Simulation summary

| Compound | Symmetry | System | expt. | Theory | Remark | Result |
|---|---|---|---|---|---|---|
| Hf15TiO9N15 | R3 | neutral N vacancy defect, nitrogen chemical potential at its upper limit | - | r²SCAN | - | defect formation energy 4.23 eV |
| B1 YS | - | - | - | r²SCAN | - | magnetic moment 0.00 μ_B/atom |
| BeGa2Si2O8 | I41/acd | - | - | HSE06 | - | calculated energy gap 6.37 eV |
| cesium magnesium hydride (Cs2Mg25H52) | I-42m | - | - | r2SCAN+rVV10 | - | mass per unit volume 1.78 g/cm³; energy above the convex hull of competing phases 22 meV/atom; cohesion energy 2.40 eV per atom |
| Sr2LuNbO6 double perovskite | - | - | - | r²SCAN | - | modulus of rigidity (G) 84 GPa; Young's modulus (Y) 213 GPa |
| lutetium aluminum telluride (LuAlTe3) | Pnma | - | - | HSE06+D3 | - | cell volume per atom 31.9 Å³/atom |
| MgTa2O6 | P42/mnm | - | volume 11.38 Å³/atom (diffraction) | r²SCAN | - | cell volume per atom 11.4 Å³/atom |
| strontium zinc tin nitride (Sr5ZnSn2N2) | P4/mmm | (001) surface | - | RPBE | - | E_ad of N using RPBE 0.60 eV |
| Hf3SnO2(AsO4)4 | Cm | - | - | HSE06 | - | calculated minimum direct band gap 5.12 eV; calculated band gap with SOC 5.07 eV |
| ordered NiGe0.5Si0.5 | P21/m | - | - | RPBE | +0.46 eV on another face | E_ad of O using RPBE -0.02 eV |
| CsSc4GeN3 | Cmcm | - | - | r²SCAN | - | mass per unit volume 4.32 g/cm³; energy above the convex hull of competing phases 143 meV/atom; cohesion energy 5.40 eV per atom; density of states at the Fermi level 0.05 per eV per atom |
| Na2Li2Sr2CaSi2N6 | Cm | (11-1) surface | - | r²SCAN | may be polar | surface energy σ 0.82 J/m^2 |
| LuTi2Ni4Pd5 intermetallic | P4/mmm | neutral Ti vacancy defect | - | r²SCAN | - | vacancy-induced Δμ_tot 1.86 μ_B |
| Mg3AsP | P3m1 | - | - | r2SCAN+rVV10 | - | ΔE_f -0.77 eV per atom |
| Sn9As6OS2 | P1 | - | - | r²SCAN | - | ΔE_f -0.20 eV per atom |
| Sn7OsSi16O48 | P2 | - | - | r²SCAN | the magnetic order is undecided | magnetic moment 0.03 μ_B/atom |
| barium zinc tantalum oxide (Ba2ZnTaO6) | Fm-3m | (111) surface | - | r²SCAN | - | surface energy σ 0.93 J/m^2 |
| inverse perovskite Ba3PbO | - | - | - | r2SCAN+rVV10 | - | modulus of rigidity (G) 29 GPa; Young's modulus (Y) 69 GPa |
| Co8OsO4(SO4)7 | Pm | - | - | r2SCAN+U, from the elastic constants | - | polycrystalline longitudinal sound velocity 5.61 km/s; polycrystalline transverse sound velocity 3.13 km/s; elastic Debye temperature 458 K |
| Zr4Sb2O | I4/mmm | (001) surface | - | r²SCAN | - | surface energy σ 1.01 J/m^2 |
| potassium tin oxide (K2SnO2) | P-1 | - | - | r²SCAN | - | cell volume per atom 21.8 Å³/atom |
| SrLaMgFeO6 | P21/m | - | - | r2SCAN+rVV10 | - | magnetic moment 0.00 μ_B/atom |
| wurtzite-derived Zn2SbN3 | Cmc21 | - | - | r2SCAN+rVV10 | - | ΔE_f -0.01 eV per atom |
| Mn3Pd5CuPb intermetallic | P4/mmm | - | - | r²SCAN | - | maximum local moment m_max 4.12 μ_B; volume magnetization μ_0M 0.00 T; Fermi-level spin polarization magnitude 2 %; energy change from FM to the most stable non-FM ordering -158 meV per magnetic atom |